## Ag2S (space group #63), (010) face, film thickness 6.9 Å
HSE06@PBE results
E_vac − E_VBM: 6.8 eV

## ZnHgTe2 (space group R3m), (11-20) surface, 4.5 Å film
r2SCAN+rVV10 results
E_vac − E_VBM: 5.5 eV

## rock-salt NaBr (space group Fm-3m), (001) surface, 5.9 Å film
r2SCAN results
E_vac − E_VBM: 6.8 eV

## WSe2, free-standing 2D crystal
PBEsol results
E_vac − E_VBM: 5.2 eV

## löllingite (FeAs2), (010) face, film thickness 18.0 Å
MS2 results
remark: doubtful
E_vac − E_VBM: 5.2 eV

## MgZnO2 (space group R-3m), (11-20) surface, 6.0 Å film
PBEsol results
E_vac − E_VBM: 4.9 eV

## gamma-GaSe (space group R3m), sheet, 4 layers
PBE+D3(BJ) results
remark: doubtful
E_vac − E_VBM: 5.2 eV
lab value: GaSe (P-6m2): ionisation energy = 5.4 eV (ultraviolet photoemission in ultrahigh vacuum)

## Na2PtH6 (space group #225), (110) face, film thickness 7.7 Å
HSE06@PBE results
E_vac − E_VBM: 6.9 eV

## orthorhombic GeSe, free-standing 2D crystal, 4L
LDA results
E_vac − E_VBM: 4.8 eV
lab value: GeSe (orthorhombic layered, Pnma): ionisation energy = 5.48 eV (XPS)

## antifluorite Li2S, (110) face, film thickness 8.1 Å
PBE results
E_vac − E_VBM: 5.4 eV

## MoTe2, As at the Te position in a sheet, x_As = 12.5%
HSE06 results
remark: doubtful
E_vac − E_VBM: 5.4 eV

## SnO (space group #31), free-standing 2D crystal, 2L
LDA results
E_vac − E_VBM: 5.5 eV
lab value: SnO (P4/nmm): ionisation energy = 4.65 eV (film, p-type, measured in air, photoelectron spectroscopy in air)